CrSbS3 (space group #62), (001) slab, 12.5 Å slab
functional: r2SCAN+rVV10
largest on-site spin moment: 2.924 μ_B

MnAu8Cu2 (space group #12), (001) slab, 12.1 Å slab
functional: HSE06
remark: doubtful: the result may have an error that comes from the set-up or the analysis
largest on-site spin moment: 4.479 μ_B

PuCl3 (space group P63/m)
functional: LDA+U
largest on-site spin moment: 5.111 μ_B

LiFeAl2O6 (space group #12)
functional: r2SCAN+rVV10
remark: not the ground state
largest on-site spin moment: 2.554 μ_B

Ca4FeO5 (space group #87), (001) slab, 9.4 Å slab
functional: HSE06
largest on-site spin moment: 3.645 μ_B

βII-Li2MnSiO4
functional: mTASK
largest on-site spin moment: 4.621 μ_B

delafossite ScCuO2 (space group #166), As_Cu defect, sublattice concentration 1/7
functional: Hartree-Fock
remark: doubtful: differences from other cells or methods may come from unequal k-meshes, smearings or other settings
largest on-site spin moment: 0.571 μ_B

Ag3CuF8 (space group R-3m)
functional: r2SCAN+rVV10
largest on-site spin moment: 1.084 μ_B

Rb2VCl3F (space group #71), (100) slab, 8.4 Å slab
functional: HSE06
remark: not the ground state
largest on-site spin moment: 2.359 μ_B

Ti7WO16 (space group P1)
functional: r²SCAN
largest on-site spin moment: 1.034 μ_B

MnSe (space group #25)
functional: WC
largest on-site spin moment: 3.956 μ_B

periclase (MgO), Nb_Mg defect, dopant: Nb, 12.5%
functional: HSE06
remark: doubtful
largest on-site spin moment: 1.688 μ_B

LaTaGe, film, in (100) orientation,, thickness: approx. 8 Å, indexing: ordered cell, substitution: Ce for outermost La
functional: HISS
largest on-site spin moment: 1.087 μ_B

HfTiV2O8 (space group #6)
functional: HSE06
largest on-site spin moment: 1.037 μ_B

MoO2Cl2 (space group #9), neutral V_Cl defect (site 2 of 2), periodic cell with 30 atoms
functional: rVV10
remark: doubtful: the result may have an error that comes from the set-up or the analysis
largest on-site spin moment: 0.311 μ_B

FeRhS4 (space group #14), (001) slab, 11.0 Å slab
functional: r2SCAN+rVV10
largest on-site spin moment: 1.018 μ_B

Ba2CoB2O6 (space group #12), (100) slab, 12.5 Å slab
functional: HSE06
remark: not the ground state
largest on-site spin moment: 2.721 μ_B

Mg2SiO4 (space group #36), Mo_Si defect, sublattice concentration 1/6
functional: HSE06
remark: doubtful: two programs disagree under PBEsol
largest on-site spin moment: 1.157 μ_B

6H-perovskite Ba3LaRu2O9
functional: r2SCAN+rVV10
largest on-site spin moment: 0.870 μ_B
experimental value: ordered moment = 1.4 μB (6-layer polytype, for Ru, 1.6 K, neutron powder diffraction)

VSe2 (space group P-6m2)
functional: r2SCAN+SOC
largest on-site spin moment: 1.121 μ_B
maximum absolute local orbital moment: 0.008 μ_B

FeAlO4 (space group #109)
functional: r2SCAN+rVV10
remark: not the ground state
largest on-site spin moment: 2.214 μ_B

Mg2MnI6 (space group P-31m)
functional: r²SCAN
largest on-site spin moment: 4.631 μ_B

V4HfTiO10 (space group #38)
functional: r2SCAN+D3(BJ)
largest on-site spin moment: 1.601 μ_B

SmTlTe2 (space group #166)
functional: HSE06
largest on-site spin moment: 5.059 μ_B

Rb2CrH5 (space group #123)
functional: LDA
remark: not the ground state
largest on-site spin moment: 3.183 μ_B

ilmenite NiTiO3, (11-20) slab, 5.0 Å slab
functional: PBEsol
remark: not the ground state
largest on-site spin moment: 1.520 μ_B

cubic MgO2, Ta_Mg defect, sublattice concentration 1/8
functional: r²SCAN
largest on-site spin moment: 0.670 μ_B

NdSbTe (space group #129), (001) slab, 9.2 Å slab
functional: PBEsol
largest on-site spin moment: 2.983 μ_B

HCoOCl (space group #186)
functional: HISS
largest on-site spin moment: 2.722 μ_B

VTlF2, film, in (11-20) orientation,, thickness: approx. 10 Å, indexing: ordered cell, substitution: Al for outermost Tl
functional: HSE06
largest on-site spin moment: 2.421 μ_B

FeTa2S6 (space group C2/m), sheet, 2 layers
functional: HISS
largest on-site spin moment: 2.210 μ_B

orthorhombic CuGeO3
functional: rVV10+SOC
remark: not the ground state
largest on-site spin moment: 0.625 μ_B
maximum absolute local orbital moment: 0.038 μ_B